DFT results

| Formula | Space group | System | Theory | Remark | Result | measured |
|---|---|---|---|---|---|---|
| CsGeI6Sb | P-31m | - | GW (G0W0 from PBE) | - | calculated energy band gap 1.3 eV | - |
| CoNi2Ta | P4/mmm | - | OFR2 | - | calculated energy band gap 0.0 eV | - |
| Ga4AlAs3Sb2 | Imm2 | - | PBEsol | - | enthalpy of formation -0.2 eV/atom | - |
| Fe2Nb4NiPtSn4 | I-4 | - | PBEsol | - | enthalpy of formation -0.4 eV/atom | - |
| aluminum antimonide | Pa-3 | - | PBEsol | - | isotropic shear modulus μ (Hill approximation) 30.16 GPa; VRH-averaged elastic modulus E 76.25 GPa; elastic stiffness c11 91.16 GPa; elastic stiffness c12 35.24 GPa; elastic stiffness c44 31.72 GPa; Poisson's ratio (Hill) 0.264 | AlSb (F-43m): Young's modulus 83 GPa (polycrystal, 298 K); AlSb (zincblende, F-43m): shear modulus 31.1 GPa (isotropic polycrystal average), Poisson's ratio 0.33 |
| 3R-calcium digermanide | R-3m | - | r2SCAN | - | DOS within ~0.2 eV of EF 0.155 states/eV per atom; ⟨vF⟩ 4.312 10⁵ m/s; isotropic shear modulus μ (Hill approximation) 45.23 GPa; VRH-averaged elastic modulus E 107.3 GPa; elastic stiffness c11 118.5 GPa; elastic stiffness c12 26.39 GPa | - |
| Ca5CrNi2O8 | P4/mmm | - | PBEsol | - | compression modulus 135 GPa | - |
| BrCaO6Rh | P312 | - | r2SCAN | - | harmonic average of the effective mass of holes over crystal directions 1.708 m₀; isotropic shear modulus μ (Hill approximation) 58.54 GPa; VRH-averaged elastic modulus E 149.7 GPa; elastic stiffness c11 261.0 GPa; elastic stiffness c12 116.0 GPa | - |
| HfSn2S2Te2Se2 | C2/m | on the lattice of TiSn2S2Te2Se2 | rev-vdW-DF2 | - | DOS within ~0.2 eV of EF 0.330 states/eV per atom | - |
| Ag2Mn2NiO6 | R3 | at 4 GPa | PBEsol | - | electron effective mass 1.34 m₀ | - |
| NaCl-type neptunium monosulfide | - | - | PBEsol+SOC | - | magnetic moment 1.5 Bohr magnetons per atom | - |
| rhombohedral Lu6MoO12 | R-3 | - | MACE-MPA-0+D3(BJ) (machine-learned potential) | - | isotropic shear modulus μ (Hill approximation) 65.51 GPa; VRH-averaged elastic modulus E 172.4 GPa; elastic stiffness c11 233.9 GPa; elastic stiffness c12 126.1 GPa; elastic stiffness c13 98.76 GPa; elastic stiffness c33 292.2 GPa | - |
| CuLa3Se7Si | P63 | - | N12 | - | harmonic average of the effective mass of holes over crystal directions 0.859 m₀ | - |
| Pd6CdSb | P4/mmm | - | PET-OMAD-S (machine-learned potential) | - | lowest zone-centre optic mode frequency (negative when imaginary) 71.01 1/cm | - |
| chalcopyrite-type CuN2P | - | -1.6% uniaxial strain along [001] | PBEsol | - | electron effective mass 0.41 m₀ | - |
| InAl3As4 | I4/mmm | - | PBEsol | - | DOS within ~0.2 eV of EF 0.488 states/eV per atom | - |
| SnSi6C2Ge5 | R3m | at 6 GPa | PBEsol | - | DOS within ~0.4 eV of EF 0.099 states/eV per atom | - |
| CdPb7Te8 | R3m | - | r2SCAN | - | harmonic average of the effective mass of holes over crystal directions 0.692 m₀ | - |
| pyrolusite (manganese dioxide) | - | - | LDA | - | DOS within ~0.2 eV of EF 0.250 states/eV per atom; maximum local spin moment 2.600 Bohr magnetons | ordered moment 2.34 μB (rutile, for Mn, neutron scattering) |
| indium monoselenide | - | 2D form, +1.6% uniaxial strain along a shortest lattice vector, other dimensions held | GLLB-SC | - | electron effective mass 0.20 m₀ | - |
| Rb4MoS4 | P-43m | - | r2SCAN | - | a 6.676 Å; crystallographic density Dx 3.159 g/cc; avg. NN distance rNN 2.783 Å; shortest center-to-vertex distance in the Mo coordination polyhedron 2.318 Å; d_max from Mo to its first coordination shell 2.318 Å | - |
| Co4Cu3Ni | R-3m | +1% biaxial strain in the (10-10) plane | PBEsol | - | V/N 11 Å³ per atom | - |
| MgPbSe2 | P4/mmm | - | SevenNet-0 (machine-learned potential) | - | lowest zone-centre optic mode frequency (negative when imaginary) 38.09 1/cm | - |
| SSnTe | P3m1 | - | HSE06 | doubtful: it includes the strain energy of another functional's geometry | relative total energy (P2/m phase taken as zero) 50.91 meV/atom | - |
| Be3Hg2Se3Te2 | Cm | - | PBEsol | - | harmonic average of the effective mass of holes over crystal directions 0.358 m₀ | - |
| CsCl-type indium monotelluride | - | at 6 GPa | HSE06 | - | V/N 25 Å³ per atom | InTe (Fm-3m) at ambient pressure: volume 29.22 Å³/atom (diffraction) |
| Pb2CdSn2S5 | R-3m | - | PET-OMAD-S (machine-learned potential) | - | enthalpy of formation -0.5 eV/atom | - |
| MgNa4Se6Si2 | C2 | -3% uniaxial strain along [100], other dimensions held | HSE06 | - | electron effective mass 0.70 m₀ | - |
| Al2PAs | P3m1 | - | TASK | - | calculated direct band gap 3.244 eV | - |
| AsCd6Cs3P5Rb3 | P31m | -2.25% uniaxial strain along [1-100] | HSE06 | - | calculated energy band gap 0.8 eV | - |
| NiIrCu6 | P4/mmm | +2% biaxial strain in the (001) plane | r2SCAN | - | a 5.263 Å; c-axis length 3.404 Å; crystallographic density Dx 11.14 g/cc; avg. NN distance rNN 2.499 Å; shortest center-to-vertex distance in the Ni coordination polyhedron 2.476 Å; d_max from Ni to its first coordination shell 2.631 Å | - |
| SrSc2S3O | Cmc21 | +2.25% biaxial strain in the (001) plane, other dimensions held | HSE06 | - | calculated direct band gap 2.529 eV; strain energy 7.543 meV/atom; ⟨σ∥⟩ (tension positive) 2.316 GPa | - |